Calculated properties

## tetragonal ordered PdIn0.5Ga0.5 (P4/mmm, no. 123)
vdW-DF-cx results
cell volume per atom: 16 Å^3/atom

## rhombohedral ordered InAs0.8Sb0.2 (R3m, no. 160), pressurized to 0.5 GPa
r2SCAN0 results
cell volume per atom: 29 Å^3/atom

## tetragonal Ca2HgGe (I4/mmm, no. 139)
DFT-LDA results
cell volume per atom: 23 Å^3/atom

## trigonal Ga3SbN3As (P3m1, no. 156)
DFT (PBEsol) results
cell volume per atom: 15 Å^3/atom

## tetragonal InHCl (I4/mmm, no. 139), pressurized to 2 GPa
r2SCAN meta-GGA results
remark: doubtful: two programs disagree under PBEsol
cell volume per atom: 22 Å^3/atom

## α-SnS (Pnma)
DFT-LDA results
cell volume per atom: 23 Å^3/atom
experiment: volume 24.54 Å³/atom (diffraction)

## tetragonal ordered ZrAl0.5In0.5 (I4/mmm, no. 139)
BEEF-vdW results
cell volume per atom: 21 Å^3/atom

## Zr3Hf2AlC2 (P3m1)
SCAN results
cell volume per atom: 18 Å^3/atom

## tetragonal Co2PtNiSi2 (P-4m2, no. 115)
HISS results
cell volume per atom: 12 Å^3/atom

## ScAlO3 (R-3c)
DFT-LDA results
cell volume per atom: 9 Å^3/atom
experiment: ScAlO3 (Pnma): volume 9.30 Å³/atom (283 K, diffraction)

## SrSiO3 (Pm-3m), at 15 GPa
HSE06 hybrid DFT results
cell volume per atom: 9 Å^3/atom
experiment: SrSiO3 (C2/c) at ambient pressure: volume 14.87 Å³/atom (293 K, diffraction)

## triclinic RbAlBrCl5 (P1, no. 1)
DFT (PBEsol) results
cell volume per atom: 34 Å^3/atom

## MgHfPd2 (Cmmm)
r2SCAN meta-GGA results
cell volume per atom: 17 Å^3/atom

## tetragonal MgSe (P4/nmm, no. 129)
vdW-DF-C09 results
remark: doubtful: it relaxed to a cell whose proportions differ from the given one's by over 8%
cell volume per atom: 23 Å^3/atom

## tetragonal MgTaN2 (I4_1/amd, no. 141)
MACE-MPA-0 (machine-learned potential) results
cell volume per atom: 10 Å^3/atom

## rhombohedral InGa5BP7 (R3m, no. 160)
DFT (PBEsol) results
cell volume per atom: 20 Å^3/atom

## Cu4Sn2Se3STe2 (P1)
r2SCAN meta-GGA results
cell volume per atom: 24 Å^3/atom

## tetragonal YCo2SiSb (I4mm, no. 107)
r2SCAN+rVV10 results
cell volume per atom: 17 Å^3/atom

## Ga4Al3P7 (R3m)
DFT (PBEsol) results
cell volume per atom: 20 Å^3/atom

## RhPd (I41/amd)
DFT (PBEsol) results
cell volume per atom: 14 Å^3/atom

## monoclinic BaMnSO (P2_1/m, no. 11)
CHGNet 0.3.0 (machine-learned potential) results
cell volume per atom: 21 Å^3/atom

## cubic LiNbOsSn (F-43m, no. 216)
MACE-MPA-0 (machine-learned potential) results
cell volume per atom: 16 Å^3/atom

## Cu7Al (Fm-3m)
AM05 results
cell volume per atom: 12 Å^3/atom

## tetragonal Ti2Rh (I4/mmm, no. 139), uniaxial strain ∥ [001]: -3%
AM05 results
cell volume per atom: 15 Å^3/atom